Simulation summary

Compound  Symmetry  System  Method  Remark  Result  lab value
ordered Al0.75Ga0.25P  Cm  -  HSE06@PBE  -  calculated smallest valence-to-conduction band gap at the same k-point 2.478 eV  -
SnCu2S3  Cc  -  DFT (r2SCAN)  -  average volume per atom 20.0 Å³/atom  volume 20.06 Å³/atom (293 K, diffraction)
NbCrO4  Cmcm  -  DFT (r2SCAN)  not the ground state  effective mass of electrons 0.84 m0  -
BaSnZr2O6  Pmm2  -  MACE-MPA-0 (machine-learned potential)  -  average volume per atom 15.4 Å³/atom  -
NbTi2C2N  I4mm  uniaxial strain ∥ [100]: -4.5%, transverse dimensions constant  DFT-PBEsol  -  density of states within about 0.2 eV of the Fermi energy 0.317 states/eV per atom; elastic strain energy 39.72 meV per atom; tension-positive uniaxial stress -28.99 GPa  -
rock-salt ZnO  -  (001) in-plane biaxial strain of +1%, no out-of-plane cell relaxation  r2SCAN+D3(BJ)-ATM  -  lowest zone-centre optic mode frequency (negative when imaginary) 215.2 1/cm  -
CrCuS2  R-3m  uniaxial strain ∥ [0001]: -3%, transverse dimensions constant  DFT-PBEsol  -  calculated band gap E_g 0.64 eV  CrCuS2 (R3m): band gap 0.83 eV (nanostructure, UV-vis-NIR absorption)
SnHfO4  P2_1/m  -  DFT-PBE  -  lowest zone-centre optic mode frequency (negative when imaginary) 66.61 1/cm; average ε_∞ 4.859; zero-frequency electronic refractive index (directional average) 2.204  -
WAs  I4_1md  same cell size and shape as TaAs  DFT (LDA)  -  density of states within about 0.2 eV of the Fermi energy 0.717 states/eV per atom; average v_F 3.661 10⁵ m/s  -
AuNi3  Imm2  -  MACE-MPA-0 (machine-learned potential)  -  modulus of rigidity (Hill average) 57.65 GPa; E_Hill 155.2 GPa; Poisson's ratio from the Hill-averaged bulk and shear moduli 0.346; aggregate compressional wave velocity V_P 4.494 km/s; S-wave velocity of the polycrystalline material 2.183 km/s; Debye temperature derived from elastic moduli 312.2 K  -
2H-CuAlO2  P63/mmc  at 10 GPa  DFT-PBEsol  -  a-axis lattice constant 2.789 Å; c-axis length 11.19 Å; crystal density 5.397 g/cm3; mean nearest-neighbor separation 1.843 Å; shortest O–neighbor distance in the first coordination shell 1.832 Å; longest O–neighbour distance in the first coordination sphere 1.878 Å  CuAlO2 (P63/mmc) at ambient pressure: a = 2.863, c = 11.314 Å; CuAlO2 (rhombohedral, R-3m) at ambient pressure: density 5.104 g/cm³ (X-ray)
GeSiC  Imm2  (001) biaxial strain, ε = +2%  DFT (LDA)  -  density of states within about 0.2 eV of the Fermi energy 0.050 states/eV per atom  -
Na2Au4CdS4  Ibam  -  HSE06@PBE  -  calculated band gap E_g 2.23 eV  -
NbTaLi2O6  R-3  uniaxial strain ∥ [11-20]: -3%  DFT-PBE  -  elastic strain energy 7.087 meV per atom; tension-positive uniaxial stress -6.609 GPa  -
GeNbCSn  Pmm2  -  MACE-MPA-0 (machine-learned potential)  doubtful: it relaxed to a cell whose proportions differ from the given one's by over 8%  lowest zone-centre optic mode frequency (negative when imaginary) 43.62 1/cm  -
InPt5As  P4/mmm  (100) biaxial strain, ε = +1%  DFT-PBE  -  calculated band gap E_g 0.00 eV  -